We ran DFT (PBEsol) on wurtzite MgSe (space group P63mc) and found that its computed electronic band gap is 2.5 eV. Experimentally, MgSe (zincblende, F-43m) has a band gap of 4.0 eV. When cesium silicofluoride (Cs2SiF6) (space group Fm-3m, No. 225) is calculated with r2SCAN+rVV10, the computed electronic band gap is 8.1 eV. We ran DFT-LDA on a (11-20)-oriented CGeSi2 surface (space group P3m1, No. 156) (6.8 Å slab) (remark: doubtful: the gap is so narrow that the bands may be crossed or inverted) and found that its computed electronic band gap is 0.1 eV. We ran HSE03 on a (010)-oriented AsPSnZn surface (space group Cc, No. 9) (12.3 Å slab) and found that its computed electronic band gap is 1.0 eV. We ran DFT (PBE) on a (010)-oriented C3MoSi2 surface (space group Imm2, No. 44) (19.2 Å slab) and found that its computed electronic band gap is 0.0 eV. We ran hybrid DFT (HSE06) on delafossite CuLaO2 (space group R-3m, No. 166) and found that its computed electronic band gap is 4.0 eV. We ran HSE06@PBE on an ultrathin sheet of In2SSe (space group R3m, No. 160) (thickness 1 layer) and found that its computed electronic band gap is 2.5 eV. We ran HSE06@PBE on an ultrathin sheet of HfS4Zr (space group C2/m, No. 12) (3 monolayers) and found that its computed electronic band gap is 1.9 eV. When an ultrathin sheet of hafnium(IV) telluride (HfTe2) is calculated with r2SCAN+rVV10 (remark: doubtful: the gap is so narrow that the bands may be crossed or inverted), the computed electronic band gap is 0.1 eV. We ran PBE0@PBE on a (11-20)-oriented AgCl2Li surface (space group R-3m, No. 166) (5.6 Å slab) and found that its computed electronic band gap is 4.5 eV. When diindium trioxide (In2O3) (space group C2/m, No. 12) is calculated with HSE06@PBE, the computed electronic band gap is 2.4 eV. In experiments on In2O3 (Ia-3), the optical gap is 3.7 eV (roughly, the onset of strong absorption, above a weak onset, at an unstated temperature). When a (010)-oriented GeSi surface (space group Imm2, No. 44) (6.5 Å layer with hydrogen surface passivation) is calculated with SCAN, the computed electronic band gap is 1.0 eV. When Si0.5Ge0.5 (alloy, amorphous) is measured, the optical gap is 1.43 eV (film, hydrogenated a-Si,Ge:H, about 50 at.% Ge, magnetron sputtered, Tauc plot).